DFT results

[GGA-PBE] orthorhombic Al4 Cu1 Pt1 (Cmme), (110) surface plane, 8.9 Å film (remark: doubtful: it includes the strain energy of another functional's geometry): surface energy = 1.21 J/m²
[PW91] NiSnBr6 (R3): largest spin moment on one atom = 1.389 μB
[PET-OMat-S (machine-learned potential)] orthorhombic As3 B1 Ga2 (Imm2): volume = 20.1 Å³ per atom
[r2SCAN+D3(BJ)] triclinic Bi1 Sb3 Te6 (P1), point defect As(Te) (site 3 of 6), 1 in 18: lattice constant a = 4.268 Å, lattice constant b = 7.403 Å, lattice constant c = 10.67 Å, mean distance from the doped site to its 6 nearest neighbours = 3.015 Å, change in volume per atom = -2.288 %
[GGA-PBEsol] tetragonal Hf2 Nb1 O8 Ti1 (I-4m2): largest spin moment on one atom = 0.459 μB
[LDA+U] rhombohedral Cl3 Cr2 F3 (R3), two-dimensional (2D) nanosheet, 1 layer: largest spin moment on one atom = 2.878 μB
[GGA-PBE] AlN (F-43m), P substituting for N, 1 in 27: calculated widest gap near the Fermi level = 2.273 eV, calculated gap between filled and empty levels = 2.273 eV [observed: undoped AlN (zincblende, F-43m): band gap = 5.4 eV (indirect)]
[r2SCAN+D3(BJ)-ATM] monoclinic Al6 Mo1 Ti1 (C2/m), (010) surface plane, 7.6 Å film: density of states within about 0.2 eV of the Fermi level = 0.587 states/eV per atom
[GGA-PBEsol] monoclinic N6 Nb1 Ta5 (Pm), neutral point defect V(N) (site 6 of 6), 24-atom cell, from the pure elements: defect formation energy = 3.51 eV
[GGA-PBEsol] orthorhombic Mo2 Si6 W1 (C222): bulk modulus = 226 GPa
[PET-MAD-S 1.6 (machine-learned potential)] rhombohedral As1 Ga1 In1 N1 (R3m): bulk modulus = 76 GPa
[PBE+rVV10L+U] rhombohedral Mn1 S1 (R-3m): largest spin moment on one atom = 4.525 μB [observed: Mn1 S1 (α, Fm-3m): ordered moment = 5 μB (for Mn, 4.2 K)]
[GGA-PBEsol] trigonal LiNbO3 (remark: doubtful: it includes the strain energy of another functional's geometry): energy of formation = -2.63 eV per atom [observed: formation enthalpy = -1338 kJ/mol]
[r2SCAN meta-GGA] As1 Ce2 N1, thin film exposing the (11-20) face, about 8 Å thick (on the ordered crystal's own axes), with La for the outermost Ce (remark: doubtful): work function = 2.29 eV
[GGA-PBE] TaNbAsP (Imm2) (remark: doubtful: it includes the strain energy of another functional's geometry): energy of formation = -0.78 eV per atom
[LAK] cubic Al1 Mo6 Pt1 (Pm-3), neutral point defect Al(Pt), 32-atom cell, from the pure elements (remark: doubtful: it includes the strain energy of another functional's geometry): defect formation energy = -0.24 eV
[GGA-PBEsol] tetragonal Ge1 O4 Si1 (I41md), (110) surface plane, 6.5 Å film: ionization potential = 8.51 eV
[GGA-PBEsol] rhombohedral O6 Sn2 Ti1 Zr1 (R3m): elastic Debye temperature = 378.8 K
[GGA-PBEsol] rock-salt ScP (Fm-3m), neutral point defect V(P), 32-atom cell, P-rich: defect formation energy = 2.90 eV
[LDA+U] In2MnFeO6 (P-6m2) (remark: not the ground state): density of states within about 0.4 eV of the Fermi level = 0.068 states/eV per atom, spin polarisation near the Fermi level = -22.79 %, largest spin moment on one atom = 4.087 μB
[PET-MAD-S 1.6+D3(BJ) (machine-learned potential)] AlInGa6P4As4 (P1): volume = 21.8 Å³ per atom
[PET-OMAD-S (machine-learned potential)] hexagonal Hf1 Mo1 N2 (P-6m2), (11-20) surface plane, 4.4 Å film: surface energy = 2.29 J/m²
[HSE06@PBE] double perovskite LiLa2TaO6: calculated smallest direct gap = 6.045 eV
[DFT-LDA] orthorhombic Co1 Mn1 Si1 (Pnma), (100) surface plane, 11.2 Å film (remark: doubtful: it includes the strain energy of another functional's geometry): surface energy = 2.82 J/m²
[HSE06 hybrid DFT] trigonal Mg1 O2 Zn1 (P3m1): calculated widest gap near the Fermi level = 3.360 eV, calculated gap between filled and empty levels = 3.360 eV [observed: Mg1 O2 Zn1 (alloy, P63mc): band gap = 4.5 eV (film)]
[PBEsol+D3(BJ)] trigonal Ga1 In1 Se2 (P-3m1), two-dimensional (2D) nanosheet, 3 layers (remark: doubtful): electron affinity = 4.49 eV
[vdW-DF-cx] ScRu2 (P63/mmc), neutral Ru vacancy (site 1 of 2), 36-atom cell, Ru-rich (remark: doubtful: it includes the strain energy of another functional's geometry): defect formation energy = 1.98 eV
[PBE+U] zircon-type BiVO4, neutral point defect v(V), 36-atom cell: calculated widest gap near the Fermi level = 1.714 eV, calculated gap between filled and empty levels = 0.000 eV
[GGA-PBE] trigonal Se4 Sn1 Ta1 (P-3m1): density of states within about 0.4 eV of the Fermi level = 0.313 states/eV per atom
[PBE+D3(BJ)] TaNbW2S8 (P1), Mo substituting for W (site 2 of 2), 1 in 4 (remark: doubtful): density of states within about 0.4 eV of the Fermi level = 0.419 states/eV per atom
[GGA-PBEsol] orthorhombic Au1 In4 (Ccce), (110) surface plane, 8.5 Å film (remark: doubtful): density of states within about 0.2 eV of the Fermi level = 0.385 states/eV per atom
[SCAN] orthorhombic Ge3 Si2 Sn1 (Imm2), (010) surface plane, 18.0 Å film, hydrogen-capped (remark: doubtful: it includes the strain energy of another functional's geometry): surface energy relative to the bulk and H2 molecules = 0.256 J/m²